Simulation summary

Task: estimate the PBEsol result for the tetragonal Ti3Sb (100) surface (space group I4/mcm) (d_slab = 10.4 Å).
Answer: D(E) averaged from about 0.2 eV below to about 0.2 eV above E_F 1.229 states/eV per atom

Task: estimate the PBEsol result for a Ta dopant on a Nb site (next to 6 Mo, 6 Nb and 2 W) in monoclinic Nb5W2Mo5 (space group C2/m) (1 in every 15 substituted).
Answer: D(E) averaged from about 0.4 eV below to about 0.4 eV above E_F 0.597 states/eV per atom

Q: What does PET-OMAD-S+D3(BJ) (machine-learned potential) give for rhombohedral InAl2B2As5 (space group R3m)?
A: The volume is 19.5 Å3/atom.

Task: estimate the PET-OMat-S (machine-learned potential) result for tetragonal LaAgW2O8 (space group I-4).
Answer: K_0 69 GPa

Q: What does PET-MAD-S 1.6 (machine-learned potential) give for rhombohedral Hf2CSb (space group R-3m)?
A: The frequency of the lowest Γ-point optical mode (negative values denote imaginary frequencies) is 99.68 cm⁻¹.

Task: estimate the HSE06+D3(BJ) result for In3Ga5Te4Se4 (space group Pm).
Answer: computed widest band gap in the vicinity of the Fermi level 1.215 eV and computed gap between the highest occupied and lowest unoccupied levels 1.215 eV

Task: estimate the PBEsol+D3 result for tetragonal Ba2SrAlO (space group P4/mmm).
Answer: enthalpy of formation -1.15 eV per atom

Task: estimate the PBEsol result for a Se dopant on a P site (site 3 of 3) in orthorhombic La2Ni4GeP3 (space group Cmm2) (1 in every 9 substituted).
Answer: D(E) averaged from about 0.4 eV below to about 0.4 eV above E_F 0.535 states/eV per atom

Task: estimate the r2SCAN result for PtPd3 (space group P-6m2).
Answer: D(E) averaged from about 0.4 eV below to about 0.4 eV above E_F 1.667 states/eV per atom

Task: estimate the BEEF-vdW result for a W dopant on a Ti site (5-fold site) in orthorhombic Ti4N3 (space group Cmmm) (1 in every 16 substituted) (remark: doubtful: it includes the strain energy of another functional's geometry).
Answer: energy of substitution 2.83 eV

Q: What does r2SCAN give for the orthorhombic K2Ni3Se4 (010) surface (space group Fddd) (d_slab = 5.2 Å) (remark: doubtful: the gap is so narrow that the bands may be crossed or inverted)?
A: The computed minimum direct band gap is 0.050 eV.

Task: estimate the HSE06 result for hexagonal KCrO2 (space group P6_3/mmc) (remark: not the ground state).
Answer: net magnetization 0.75 Bohr magnetons per atom

Task: estimate the MS-PBEl result for neutral Ne in an interstitial position in hexagonal Hf3Ti2In3 (space group P6_3/mcm) (32-atom supercell, referenced to the pure elements) (remark: doubtful: it includes the strain energy of another functional's geometry).
Answer: E_form 4.13 eV

Q: What does r2SCAN+SOC give for the tetragonal Ir3ZnGa2 (110) surface (space group P4/mmm) (d_slab = 4.3 Å) (remark: doubtful: it includes the strain energy of another functional's geometry)?
A: The E_surf is 1.95 J m⁻².

Task: estimate the PBEsol result for monoclinic Pb2CoTeO6 (space group C2/m).
Answer: largest local spin magnetic moment μ_spin 2.478 μB
Experimentally, Pb2CoTeO6 (P21/c) has an ordered moment of 2.43 μB (for Co, at 5 K, by neutron diffraction, on a powder).

Task: estimate the SOGGA result for a neutral Ni-on-Co antisite defect (next to 7 Co and 5 Ni) in hexagonal Co4Ni3 (space group P6_3/m) (Ni-rich limit, 28-atom supercell) (remark: doubtful: it includes the strain energy of another functional's geometry).
Answer: E_form 0.03 eV